DFT results

HSE06@PBE run on HgMgTe2 in R3m, (11-20) surface, 6.9 Å film finished: electron affinity χ = 3.69 eV
LDA run on InAlN2 in I-42d, (110) surface, 5.0 Å film finished: electron affinity χ = 4.67 eV
r²SCAN run on 2H-tungsten disulphide, atomically thin sheet, 2L finished: electron affinity χ = 3.95 eV; vs observed: WS2 (R3m): electron affinity = 3.62 eV (film, 1 layer, inverse photoemission with UPS)
GGA-PBEsol run on Sn7S2Se5 in C2/m, (110) surface, 8.1 Å film finished: electron affinity χ = 4.15 eV
GGA-PBE run on gamma-tellurium dioxide, (001) facet, slab thickness = 13.2 Å finished: electron affinity χ = 3.92 eV
PBE+D3(BJ) run on AgInCl4 in C2/m, #12, atomically thin sheet, 2L finished: electron affinity χ = 4.69 eV
r2SCAN+D4 run on InGaSe2 in P3m1, sheet, 1 layer (remark: doubtful) finished: electron affinity χ = 4.28 eV
GGA-PBE run on galena (PbS) in Fm-3m, (110) surface, 4.2 Å film finished: electron affinity χ = 3.04 eV; vs observed: PbS (Fm-3m): electron affinity = 4.6 eV (300 K)
LDA run on α-gallium(III) oxide, (0001) facet, slab thickness = 4.5 Å finished: electron affinity χ = 4.19 eV; vs observed: Ga2O3 (C2/m): electron affinity = 4 eV (approximate)
optB88-vdW run on zinc-blende SiGe, (110) facet, 11.8 Å thick hydrogen-passivated film finished: electron affinity χ = 3.48 eV
HSE06@PBE run on Sn3Se4S2 in P-1, sheet, 2 layers finished: electron affinity χ = 5.02 eV
GGA-PBEsol run on KCl (potassium chloride), thin (110)-oriented layer, thickness t ≈ 9 Å finished: electron affinity χ = 1.39 eV
GGA-PBE run on Tl2SnCl6 (thallium hexachlorostannate) in Fm-3m, #225, (111) facet, slab thickness = 11.9 Å finished: electron affinity χ = 4.74 eV
LDA run on InSbSTe2 in R3m, #160, atomically thin sheet, number of layers: 1 (remark: doubtful) finished: electron affinity χ = 5.52 eV
HSE run on BiCuSeO in P4/nmm, #129, (100) facet, slab thickness = 9.7 Å finished: electron affinity χ = 4.02 eV
PBE+D3 run on Ge7C in Cm, #8, (010) facet, slab thickness = 3.8 Å finished: electron affinity χ = 4.33 eV
HSE run on hexagonal LaCl3 in P63/m, (0001) surface, 6.6 Å film finished: electron affinity χ = 2.46 eV
GGA-PBE run on Cd4ZnTe5 in Imm2, #44, (100) facet, slab thickness = 9.2 Å finished: electron affinity χ = 3.85 eV
optB88-vdW run on rock-salt lead(II) selenide in Fm-3m, #225, (001) facet, slab thickness = 9.3 Å finished: electron affinity χ = 3.86 eV; vs observed: PbSe (Fm-3m): electron affinity = 4.2 eV
HSEsol run on ZrSn2S6, atomically thin sheet finished: electron affinity χ = 5.55 eV
GGA-PBE run on ZrGeO4 (zirconium germanate) in I-4m2, #119, (100) facet, slab thickness = 3.9 Å finished: electron affinity χ = 4.51 eV
r2SCAN+D3(BJ) run on Janus SnSSe in P3m1, #156, atomically thin sheet, 5L (remark: doubtful) finished: electron affinity χ = 6.16 eV
PBE0@PBE run on Pb4TeSe3, atomically thin sheet finished: electron affinity χ = 2.92 eV
HSE06@PBE run on Ge4Si in C2/m, #12, (100) facet, 17.2 Å thick hydrogen-passivated film finished: electron affinity χ = 3.48 eV